We ran DFT (PBE) on B1 P2 Sb1 (No. 115) and found that its DOS within ~0.2 eV of EF is 0.326 states/eV per atom.
When a 2D sheet of Ge1 Sb4 Se8 Sn1 is calculated with DFT (r2SCAN), the electron affinity (EA) is 4.70 eV.
When Fe1 Ge2 (No. 69) (+2% (001) biaxial strain, out-of-plane dimension fixed) is calculated with DFT (PBEsol), the computed band-gap energy is 0.00 eV. Experiment gives unstrained Fe1 Ge2 (I4/mcm) a band gap of 0 eV (metallic, no gap).
We ran PBE+D4 on Al1 B1 In2 N4 (No. 82) ((001)-plane biaxial strain: -2%) and found that its computed direct gap Eg,dir is 1.646 eV.
We ran MACE-MPA-0 (machine-learned potential) on wurtzite InN ((0001)-plane biaxial strain: +1.5%) and found that its strain energy per atom is 4.927 meV per atom and its average in-plane stress (tensile positive) is 3.186 GPa.
We ran AM05 on Bi1 Cl1 Mn2 (No. 156) (under 6 GPa pressure) and found that its largest single-site spin moment (m_max) is 3.678 Bohr magnetons.
We ran DFT (PBE) on Al1 In2 N3 (No. 36) and found that its a-axis lattice constant is 3.401 Å, its b-axis lattice constant is 17.91 Å, its c-axis lattice parameter is 5.512 Å, its mass per unit volume is 5.910 g/cm³, its average nearest-neighbor distance ⟨dNN⟩ is 2.038 Å and its distance from aluminum to the closest atom in its first coordination shell is 1.907 Å.
We ran DFT (PBEsol) on WAl4 (Cm) (+0.5% uniaxial strain along [001]) and found that its cell volume per atom is 15.9 A^3/atom.
When Ge4 Si3 Sn1 (No. 8) is calculated with CHGNet 0.3.0 (machine-learned potential), the total energy minus that of the Cm configuration in which 33% of pairs are unlike is -8.841 meV per atom.
When Ni (No. 225) ((001)-plane biaxial strain: +0.75%) is calculated with DFT (PBEsol), the magnetization M is 0.67 Bohr magnetons per atom. In experiments on unstrained Ni (Fm-3m), the saturation moment per atom is 0.605 μB (absolute saturation).
We ran DFT (r2SCAN) on Ni1 Ru1 Si4 (No. 166) and found that its DOS within ~0.2 eV of EF is 0.326 states/eV per atom.
We ran DFT (LDA) on N8 Si5 Ti1 (No. 82) (remark: without LO-TO splitting) and found that its ω_max(Γ) is 938 cm-1.